{"formula": "SeTeW", "sg": "C2/m", "xc": "PBE+D3(BJ)", "lattice constant a [Å]": 27.35, "lattice constant b [Å]": 3.383, "lattice constant c [Å]": 5.833, "density [g/cm³]": 9.770, "mean distance to the nearest neighbour [Å]": 2.594, "β of the conventional cell [°]": 100.3}
{"formula": "galena (PbS)", "sg": "Fm-3m", "case": "P atom occupying a S lattice site, 1 out of 16", "xc": "DFT (PBE)", "lattice constant a [Å]": 5.994, "mean distance from the doped site to its 6 nearest neighbours [Å]": 2.939, "change in volume per atom [%]": -0.757}
{"formula": "HfRhGe", "sg": "P-62m", "measured": "a = 6.591, c = 3.882 Å (X-ray powder diffraction)", "xc": "r2SCAN meta-GGA", "lattice constant a [Å]": 6.569, "lattice constant c [Å]": 3.914, "density [g/cm³]": 12.06, "mean distance to the nearest neighbour [Å]": 2.603, "mean distance from Ge to its 9 nearest neighbours [Å]": 2.666}
{"formula": "Sn2Ge7Si3", "sg": "P3m1", "case": "In substituting for Sn (next to 4 Ge), 25% In", "xc": "DFT (PBE)", "lattice constant a [Å]": 4.089, "lattice constant c [Å]": 20.52, "mean distance from the doped site to its 4 nearest neighbours [Å]": 2.679, "change in volume per atom [%]": -0.221}
{"formula": "Hf2MgO5", "sg": "Cmcm", "xc": "DFT (PBE)", "lattice constant a [Å]": 3.987, "lattice constant b [Å]": 10.38, "lattice constant c [Å]": 10.50, "density [g/cm³]": 7.047, "mean distance to the nearest neighbour [Å]": 2.031, "shortest distance between two atoms [Å]": 1.988}
{"formula": "MgO6Zn5", "sg": "R3", "xc": "DFT (PBEsol)", "lattice constant a [Å]": 5.609, "lattice constant c [Å]": 15.61}
{"formula": "PbLa2TiO6", "sg": "R-3", "case": "Sb substituting for Ti, 1 in 4", "xc": "DFT (PBE)", "lattice constant a [Å]": 6.181, "lattice constant c [Å]": 14.15, "mean distance from the doped site to its 6 nearest neighbours [Å]": 2.027, "change in volume per atom [%]": 1.399}
{"formula": "Zr4H7O", "sg": "P-43m", "case": "Sc substituting for Zr, 1 in 8", "xc": "DFT (PBE)", "lattice constant a [Å]": 4.862, "mean distance from the doped site to its 8 nearest neighbours [Å]": 2.103, "change in volume per atom [%]": -0.498}
{"formula": "Na2CuTiS4", "sg": "P-6m2", "case": "Cl substituting for S (next to 3 Ti), 6.25% Cl", "xc": "r2SCAN meta-GGA", "lattice constant a [Å]": 4.070, "lattice constant c [Å]": 11.65, "mean distance from the doped site to its 3 nearest neighbours [Å]": 2.404, "change in volume per atom [%]": 0.630}
{"formula": "TiRuGe", "sg": "P4/nmm", "case": "Si substituting for Ge, 1 in 8", "xc": "DFT (PBEsol)", "lattice constant a [Å]": 3.936, "lattice constant c [Å]": 6.058, "mean distance from the doped site to its 9 nearest neighbours [Å]": 2.637, "change in volume per atom [%]": -0.474}
{"formula": "GeCrTe3", "sg": "R-3", "measured": "a = 6.829, c = 20.58 Å (powder X-ray diffraction)", "xc": "rev-vdW-DF2", "lattice constant a [Å]": 6.889, "lattice constant c [Å]": 20.32}
{"formula": "ordered In0.5Al0.25Ga0.25S0.25Se0.75", "sg": "P3m1", "case": "Fe atom occupying an Al lattice site, 1 out of 4", "xc": "PBE+D3(BJ)", "lattice constant a [Å]": 3.858, "lattice constant c [Å]": 15.99, "mean distance from the doped site to its 4 nearest neighbours [Å]": 2.390, "change in volume per atom [%]": -1.093}